First-principles data

* monoclinic AlV2O6 (P21): r2SCAN+U (remark: the magnetic order is undecided) largest site-resolved magnetic moment 0.79 μ_B, μ0M 0.14 T, energy gain of the FM state over the most stable alternative spin configuration 0.0 meV per magnetic atom
* cubic Mn7Co (Im-3m): r2SCAN largest site-resolved magnetic moment 3.70 μ_B, μ0M 0.60 T, absolute spin polarisation at the Fermi level 19 %, energy gain of the FM state over the most stable alternative spin configuration -199 meV per magnetic atom
* RbCr3O8 (C2/m): r2SCAN+U largest site-resolved magnetic moment 2.30 μ_B, μ0M 0.00 T, energy gain of the FM state over the most stable alternative spin configuration -7 meV per magnetic atom
* monoclinic Co6Zn5In (P2/m): r2SCAN (remark: the magnetic order is undecided) largest site-resolved magnetic moment 1.59 μ_B, μ0M 0.67 T, absolute spin polarisation at the Fermi level 5 %
* TiNiSi-type MnCoSi: r2SCAN largest site-resolved magnetic moment 3.37 μ_B, μ0M 1.28 T, absolute spin polarisation at the Fermi level 5 %, energy gain of the FM state over the most stable alternative spin configuration 78 meV per magnetic atom; vs measured: ordered moment = 2.2 μB (for Mn, roughly, in the non-collinear state)
* tetragonal ScTiSb (P4/nmm): r2SCAN+rVV10 largest site-resolved magnetic moment 0.65 μ_B, μ0M 0.00 T, absolute spin polarisation at the Fermi level 0.00 %, energy gain of the FM state over the most stable alternative spin configuration -18 meV per magnetic atom
* Cu2(PO4)F (C2/c): r2SCAN+U+rVV10 largest site-resolved magnetic moment 0.78 μ_B, μ0M 0.00 T, energy gain of the FM state over the most stable alternative spin configuration -7 meV per magnetic atom
* orthorhombic LiV2N3 (Cmcm): r2SCAN (remark: the magnetic order is undecided) largest site-resolved magnetic moment 0.41 μ_B, μ0M 0.00 T, absolute spin polarisation at the Fermi level 0.00 %, energy gain of the FM state over the most stable alternative spin configuration -3 meV per magnetic atom